compound	space group	case	functional	remark	result	expt.
Ti₂S	P6₃/mmc, hexagonal	-	r2SCAN+SOC	-	volume 16.1 Å³/atom	Ti2S (Pnnm): volume = 14.72 Å³/atom (diffraction)
Zn₂Be₂NaP₃	R3̄m, rhombohedral	R-3m order with 100% unlike pairs	HSE	-	median energy of the optical transitions 5.272 eV; energy relative to the R-3m order with 67% unlike pairs -23.96 meV/atom	-
TaSrNO₂	Ima2, orthorhombic	-4.5% biaxial strain in the (001) plane, other dimensions held	HSE	-	computed band gap 1.94 eV	unstrained TaSrNO2 (I4/mcm): band gap = 2.1 eV
In2Ga2Te3Se3	Cm	on the lattice of In2Ga2Te3S3	GW (G0W0 from r2SCAN)	-	computed band gap 1.20 eV	-
NiPtFe₃Mn	Pmm2, orthorhombic	-	GGA-PBEsol	doubtful; without LO-TO splitting	top optical phonon 272 cm-1	-
Sn₂SrRb₂S₄	C2/m, monoclinic	-1% biaxial strain in the (001) plane	GGA-PBEsol	-	mean electron mass 0.38 m_e	-
AlAg₇	Pmmm, orthorhombic	-	vdW-DF3-opt2	-	volume 17.0 Å³/atom	-
C₆H₁₂N₂PdS₄	P1̄, triclinic	at 4.5 GPa	DD-r2SCANH	-	computed smallest direct gap 4.157 eV	-
PtIrFe₆Ti₈	I4/mmm, tetragonal	-	HISS	-	density of states within about 0.4 eV of the Fermi level 0.304 states/eV per atom	-
Zn₃LiKO₄	Cm, monoclinic	-	GW (G0W0 from r2SCAN)	-	computed smallest direct gap 3.547 eV	-
CF4	C2/c	-	HSE06+D3	-	computed band gap 11.81 eV	-
Pd₈Hf	I4/mmm, tetragonal	+1% uniaxial strain along [001]	PBEsol+DMFT	-	largest lasting moment of a d shell in the paramagnet 0.044 μB; largest instantaneous moment of a d shell 0.702 μB; mass enhancement of the quasiparticles 1.079	-
ZrSe₂O₆	P3̄m1, trigonal	-	DFT-LDA	doubtful: it includes the strain energy of another functional's geometry	energy of formation -1.90 eV/atom	ZrSe2O6 (phase not stated): formation enthalpy = -1609.5 kJ/mol (298.15 K, HF solution calorimetry)
NbCoMnSi₂	I4̄m2, tetragonal	-	SOGGA	not the ground state	energy of formation -0.51 eV/atom	-
8H-SiC	P63mc	+3.6% shear strain between [11-20] and [1-100]	G0W0+BSE	-	reflectance at 589 nm 21.12 %; refractive index at 589 nm 2.701	unstrained SiC (phase not stated): refractive index = 2.6 (at 1060 nm, 298 K)
H3CdSBr3	P1	-	rev-vdW-DF2	doubtful	hole mass (harmonic mean over directions) 0.971 m_e	-
rutile RuO₂	-	-	LAK	-	volume 10.8 Å³/atom	volume = 10.45 Å³/atom (diffraction)
Pb₂Si₂CGe₃	Cmm2, orthorhombic	-	r²SCAN	-	density of states within about 0.2 eV of the Fermi level 0.344 states/eV per atom	-
C₆H₁₁NO₂	Pna2₁, orthorhombic	-	HSE06+D3	-	computed smallest direct gap 6.606 eV; hole mass (harmonic mean over directions) 1.994 m_e	-
RhTeBr	C2/m, monoclinic	-	TPSS	-	computed band gap 0.60 eV	-
Ge₂SnSiO₈	Pmmm, orthorhombic	+2% uniaxial strain along [001]	HSE12	-	computed band gap 3.95 eV	-
WTaSSe₃	P3̄m1, trigonal	at 6 GPa	rev-vdW-DF2	-	computed band gap 0.00 eV	-
CrTa₂HfC₄	C2/m, monoclinic	-	HSE	-	density of states within about 0.2 eV of the Fermi level 0.153 states/eV per atom; spin polarisation near the Fermi level -31.62 %; largest spin moment on one atom 2.594 μB	-
Ga₃Al₅Rh₈	R3, rhombohedral	-	GGA-PBEsol	-	volume 13.7 Å³/atom	-